Q: What does r²SCAN give for SrHfO3 (R-3) (+1% biaxial strain in the (0001) plane)?
A: The a is 5.704 Å, the cell length c is 15.93 Å, the density ρ is 6.973 g cm⁻³, the mean nearest-neighbour (NN) spacing is 2.141 Å, the minimum distance from O to its nearest neighbors is 2.060 Å and the longest O–neighbour distance in the first coordination sphere is 2.165 Å.
In the lab, unstrained SrHfO3 (orthorhombic perovskite, Pnma) shows a density of 7.6 g/cm³.

Q: What does r²SCAN give for CaPtMnSi2 (calcium platinum manganese silicide) (No. 119)?
A: The a is 4.104 Å, the cell length c is 10.24 Å, the density ρ is 6.670 g cm⁻³ and the mean nearest-neighbour (NN) spacing is 2.576 Å.

Task: estimate the PBEsol result for the Au-Ag-Sn compound AuAg2Sn (No. 123).
Answer: a 4.127 Å, cell length c 4.286 Å, density ρ 12.09 g cm⁻³ and mean nearest-neighbour (NN) spacing 2.918 Å

Task: estimate the r²SCAN result for stannite Cu2GeTe4Zn (-3% uniaxial strain along [110]).
Answer: a 5.939 Å, cell length c 12.18 Å, density ρ 5.996 g cm⁻³, mean nearest-neighbour (NN) spacing 2.567 Å, minimum distance from Ge to its nearest neighbors 2.631 Å and longest Ge–neighbour distance in the first coordination sphere 2.647 Å
Experimentally, unstrained Cu2GeTe4Zn (stannite, I-42m) has a density of 6.067 g/cm³ (300 K, X-ray). Experimentally, unstrained Cu2GeTe4Zn (I-42m) has a = 5.95, c = 11.89 Å (powder X-ray diffraction).

Q: What does r²SCAN give for LiBeAs (lithium beryllium arsenide) (No. 129)?
A: The a is 3.740 Å, the cell length c is 6.182 Å, the density ρ is 3.491 g cm⁻³ and the mean nearest-neighbour (NN) spacing is 2.433 Å.
Experiment gives it a = 3.749, c = 6.219 Å (X-ray diffraction) and a density of 3.41 g/cm³ (ZrSiS type, single crystal).

Q: What does r²SCAN give for calcium hexafluoroplumbate (No. 225) (at 2 GPa)?
A: The a is 8.530 Å, the density ρ is 3.867 g cm⁻³, the mean nearest-neighbour (NN) spacing is 2.074 Å, the minimum distance from F to its nearest neighbors is 2.055 Å, the longest F–neighbour distance in the first coordination sphere is 2.210 Å and the volume strain εV is -3.168 %.
In the lab, CaPbF6 (Fm-3m) at ambient pressure shows a = 8.476 Å (diffraction).

Q: What does r²SCAN give for GaAl2PAs2 (I-4m2) (+2% uniaxial strain along [001])?
A: The a is 3.943 Å, the cell length c is 17.11 Å, the density ρ is 3.802 g cm⁻³, the mean nearest-neighbour (NN) spacing is 2.424 Å, the minimum distance from P to its nearest neighbors is 2.398 Å and the longest P–neighbour distance in the first coordination sphere is 2.398 Å.

Q: What does r²SCAN give for high-temperature tetragonal niobium oxide phosphate?
A: The a is 6.436 Å, the cell length c is 4.104 Å, the density ρ is 3.984 g cm⁻³, the mean nearest-neighbour (NN) spacing is 1.594 Å and the average nearest-neighbor distance around Nb (CN = 5) is 1.941 Å.

Task: estimate the r²SCAN result for wurtzite beryllium telluride (No. 186).
Answer: a 3.989 Å, cell length c 6.590 Å, density ρ 4.996 g cm⁻³, mean nearest-neighbour (NN) spacing 2.449 Å, minimum distance from Te to its nearest neighbors 2.449 Å and longest Te–neighbour distance in the first coordination sphere 2.461 Å
Experiment gives BeTe (zincblende, F-43m) a density of 5.09 g/cm³ (calculated (X-ray) density).

Q: What does r²SCAN give for InAl3O6 (indium aluminum oxide) (No. 148)?
A: The a is 5.048 Å, the cell length c is 13.66 Å, the density ρ is 4.821 g cm⁻³ and the mean nearest-neighbour (NN) spacing is 1.888 Å.

Task: estimate the HSE06 result for Cd3Hg2S5 (R3m) (-2% uniaxial strain along [0001]).
Answer: a 4.199 Å, cell length c 50.05 Å, density ρ 5.860 g cm⁻³, mean nearest-neighbour (NN) spacing 2.545 Å, minimum distance from Hg to its nearest neighbors 2.553 Å and longest Hg–neighbour distance in the first coordination sphere 2.557 Å

Q: What does HSE06 give for Ba5Bi2OTe (P4/mmm)?
A: The a is 5.241 Å, the cell length c is 12.90 Å, the density ρ is 5.849 g cm⁻³ and the mean nearest-neighbour (NN) spacing is 3.172 Å.

Task: estimate the r²SCAN result for As4Ga6PSb (No. 156).
Answer: a 4.023 Å, cell length c 19.95 Å, density ρ 5.173 g cm⁻³ and mean nearest-neighbour (NN) spacing 2.452 Å

Task: estimate the r²SCAN result for Zr3N4 (R-3m) (-1.6% biaxial strain in the (0001) plane).
Answer: a 3.380 Å, cell length c 25.74 Å, density ρ 6.450 g cm⁻³, mean nearest-neighbour (NN) spacing 2.132 Å, minimum distance from Zr to its nearest neighbors 2.030 Å and longest Zr–neighbour distance in the first coordination sphere 2.322 Å
Experiment gives unstrained Zr3N4 (cubic (c-Zr3N4), I-43d) a density of 7.15 g/cm³.

Q: What does r²SCAN give for Ta2CoRu5 (I4/mmm)?
A: The a is 5.428 Å, the cell length c is 7.656 Å, the density ρ is 13.63 g cm⁻³, the mean nearest-neighbour (NN) spacing is 2.710 Å, the minimum distance from Ru to its nearest neighbors is 2.710 Å and the longest Ru–neighbour distance in the first coordination sphere is 2.714 Å.

Task: estimate the r²SCAN result for Al2AsIn3Sb4 (No. 160) (at 4.5 GPa).
Answer: a 4.354 Å, cell length c 53.33 Å, density ρ 5.464 g cm⁻³, mean nearest-neighbour (NN) spacing 2.621 Å, minimum distance from As to its nearest neighbors 2.409 Å and longest As–neighbour distance in the first coordination sphere 2.634 Å

Q: What does r²SCAN give for strontium hexafluorotitanate (No. 166) (-0.75% biaxial strain in the (0001) plane)?
A: The a is 7.103 Å, the cell length c is 7.014 Å, the density ρ is 4.055 g cm⁻³, the mean nearest-neighbour (NN) spacing is 1.960 Å, the minimum distance from Ti to its nearest neighbors is 1.865 Å and the longest Ti–neighbour distance in the first coordination sphere is 1.865 Å.

Task: estimate the HSE06 result for CdLa2O6Si (No. 148).
Answer: a 5.664 Å, cell length c 13.25 Å, density ρ 6.961 g cm⁻³ and mean nearest-neighbour (NN) spacing 1.964 Å

Task: estimate the r²SCAN result for In3Ni3Rh3ScY2 (No. 44) (+1% biaxial strain in the (010) plane).
Answer: a 4.659 Å, length of lattice vector b 13.73 Å, cell length c 6.444 Å, density ρ 8.477 g cm⁻³, mean nearest-neighbour (NN) spacing 2.739 Å and minimum distance from Rh to its nearest neighbors 2.680 Å

Q: What does r²SCAN give for BaPbLu4O8 (barium lead lutetium oxide) (No. 38)?
A: The a is 11.22 Å, the length of lattice vector b is 3.345 Å, the cell length c is 11.00 Å, the density ρ is 9.435 g cm⁻³, the mean nearest-neighbour (NN) spacing is 2.253 Å and the minimum distance from Pb to its nearest neighbors is 2.399 Å.

Q: What does PBEsol give for O7Si2Ti2 (No. 12)?
A: The a is 6.303 Å, the length of lattice vector b is 8.040 Å, the cell length c is 4.834 Å, the density ρ is 3.651 g cm⁻³, the mean nearest-neighbour (NN) spacing is 1.698 Å and the β (conventional cell) is 101.5 degrees.

Q: What does r²SCAN give for Al4As3P (No. 25) (-1.5% uniaxial strain along [001])?
A: The a is 3.999 Å, the length of lattice vector b is 7.999 Å, the cell length c is 5.534 Å, the density ρ is 3.412 g cm⁻³, the mean nearest-neighbour (NN) spacing is 2.413 Å and the minimum distance from As to its nearest neighbors is 2.444 Å.

Task: estimate the rVV10 result for F5N2P (No. 1).
Answer: a 4.701 Å, length of lattice vector b 4.971 Å, cell length c 5.568 Å, density ρ 2.012 g cm⁻³ and mean nearest-neighbour (NN) spacing 1.463 Å

Q: What does r²SCAN give for Ba2ZrSnO6 (barium zirconium tin oxide) (No. 225)?
A: The a is 8.337 Å, the density ρ is 6.655 g cm⁻³ and the mean nearest-neighbour (NN) spacing is 2.251 Å.